Simulation summary

| Compound | Symmetry | System | Functional | Remark | Result | lab value |
|---|---|---|---|---|---|---|
| Ta2AlC MAX phase | - | Mn_Al center, 12.5% Mn | PBEsol | - | lattice constant a 3.067 Å; lattice constant c 13.87 Å; mean distance from the doped site to its 12 nearest neighbours 2.954 Å; change in volume per atom 0.094 % | - |
| tetragonal Co2Ni3Si10 | I4/mmm, tetragonal | Sb_Si center (site 3 of 3), 10% Sb | r2SCAN | - | lattice constant a 3.838 Å; lattice constant c 27.68 Å; mean distance from the doped site to its 4 nearest neighbours 2.529 Å; change in volume per atom 7.193 % | - |
| monoclinic AlB2N3 | Pm, monoclinic | S_N center (site 4 of 6), 1 in 36 | r2SCAN | - | lattice constant a 4.940 Å; lattice constant b 2.737 Å; lattice constant c 6.682 Å; mean distance from the doped site to its 4 nearest neighbours 2.040 Å; change in volume per atom 2.654 % | - |
| Ti6N | C2/m | Hf substituting for Ti, 1 in 24 | r2SCAN | - | lattice constant a 5.127 Å; lattice constant b 8.914 Å; lattice constant c 4.768 Å; mean distance from the doped site to its nearest neighbour 2.183 Å; change in volume per atom 1.208 % | - |
| monoclinic Ta5Ti3C8 | C2/m, monoclinic | - | r2SCAN | - | lattice constant a 6.245 Å; lattice constant b 12.50 Å; lattice constant c 5.406 Å | - |
| Hf6CuTe2 | - | (10-10) thin film, about 13 Å thick (on the ordered crystal's own axes) | PBEsol | - | lattice constant a 3.722 Å; lattice constant b 7.501 Å; mean distance to the nearest neighbour 2.763 Å; height between the outermost atoms 11.14 Å | - |
| orthorhombic ruthenium diboride | - | - | PBEsol | - | lattice constant a 2.851 Å; lattice constant b 4.622 Å; lattice constant c 4.024 Å; density 7.682 g/cm³; mean distance to the nearest neighbour 1.928 Å; mean distance from B to its 3 nearest neighbours 1.852 Å | a = 2.866 Å (powder XRD, on the paper's own axes), density 7.567 g/cm³ (X-ray) |
| rhombohedral ScIn2AlN4 | R3m, rhombohedral | - | r2SCAN | - | lattice constant a 3.167 Å; lattice constant c 31.00 Å | - |
| La3Ni2N3P2 | I4/mmm | - | r2SCAN | - | lattice constant a 3.803 Å; lattice constant c 21.40 Å; density 6.845 g/cm³; mean distance to the nearest neighbour 2.171 Å; shortest distance between two atoms 1.710 Å | - |
| monoclinic Ca6SeTe5 | C2/m, monoclinic | Bi_Te center (site 1 of 3), 1 in 20 | r2SCAN | - | lattice constant a 7.754 Å; lattice constant b 13.32 Å; lattice constant c 7.749 Å; mean distance from the doped site to its 6 nearest neighbours 3.232 Å; change in volume per atom 0.346 % | - |
| 1T-vanadium(IV) sulfide | P-3m1, trigonal | - | rVV10 | - | lattice constant a 3.242 Å; lattice constant c 5.819 Å | a = 3.221, c = 5.755 Å (octahedral coordination) |
| RbKBrI | P4/mmm | S substituting for I, 1 in 8 | r2SCAN | - | lattice constant a 4.925 Å; lattice constant c 7.065 Å; mean distance from the doped site to its 6 nearest neighbours 3.374 Å; change in volume per atom -1.614 % | - |
| orthorhombic MgPd2Au5 | Pbam, orthorhombic | - | r2SCAN | - | lattice constant a 5.741 Å; lattice constant b 11.48 Å; lattice constant c 4.044 Å | - |
| rhombohedral PtN2O2 | R-3m, rhombohedral | - | r2SCAN+rVV10 | - | lattice constant a 3.134 Å | - |
| tetragonal Mn7PdN2 | P4/mmm, tetragonal | C_N center, 1 in 8 | PBEsol | doubtful | lattice constant a 3.702 Å; lattice constant c 7.679 Å; mean distance from the doped site to its 6 nearest neighbours 1.891 Å; change in volume per atom 0.309 % | - |
| tetragonal Sr2Cu2ZnO2Se2 | I4/mmm, tetragonal | - | r2SCAN | - | lattice constant a 4.051 Å; lattice constant c 18.44 Å | a = 4.056, c = 18.273 Å (tetragonal Sr2Mn3Sb2O2 type, 100 K, single crystal X-ray diffraction) |
| orthorhombic TaNbGe | Pnma, orthorhombic | In_Ge center, 1 in 8 | r2SCAN | - | lattice constant a 6.859 Å; lattice constant b 3.544 Å; lattice constant c 8.553 Å; mean distance from the doped site to its 9 nearest neighbours 2.808 Å; change in volume per atom 1.786 % | - |
| AgCu2PS4 | Pmn21 | C substituting for S (site 1 of 3), 1 in 16 | r2SCAN | - | lattice constant a 7.513 Å; lattice constant b 6.261 Å; lattice constant c 6.128 Å; mean distance from the doped site to its 4 nearest neighbours 1.938 Å; change in volume per atom -2.424 % | - |
| CaTi2O4-type magnesium aluminum oxide | - | Ge_O center (next to 3 Al), 1 in 24 | HSE06 | - | lattice constant a 2.835 Å; lattice constant b 9.322 Å; lattice constant c 9.659 Å; mean distance from the doped site to its 3 nearest neighbours 2.326 Å; change in volume per atom 7.403 % | - |
| HfNbTi3C5 | I4mm | Zr substituting for Hf, 1 in 5 | r2SCAN | - | lattice constant a 3.143 Å; lattice constant c 22.09 Å; mean distance from the doped site to its 6 nearest neighbours 2.262 Å; change in volume per atom 0.231 % | - |
| orthorhombic Cs4Ag2PAs | Amm2, orthorhombic | - | HSE06 | - | lattice constant a 6.499 Å; lattice constant b 11.11 Å; lattice constant c 8.139 Å; density 4.823 g/cm³; mean distance to the nearest neighbour 3.107 Å; mean distance from Cs to its 15 nearest neighbours 4.013 Å | - |
| tetragonal cadmium diarsenide | I4122, tetragonal | Ta_Cd center, 1 in 8 | r2SCAN | - | lattice constant a 8.060 Å; lattice constant c 4.624 Å; mean distance from the doped site to its 4 nearest neighbours 2.581 Å; change in volume per atom -1.569 % | - |
| tetragonal CdZnSSe | P-4m2, tetragonal | - | r2SCAN | - | lattice constant a 4.058 Å; lattice constant c 11.66 Å | - |
| orthorhombic Sb4Se3Te3 | Immm, orthorhombic | - | r2SCAN | - | lattice constant a 4.235 Å; lattice constant b 6.170 Å; lattice constant c 22.54 Å; density 6.241 g/cm³; mean distance to the nearest neighbour 2.932 Å; shortest distance between two atoms 2.848 Å | - |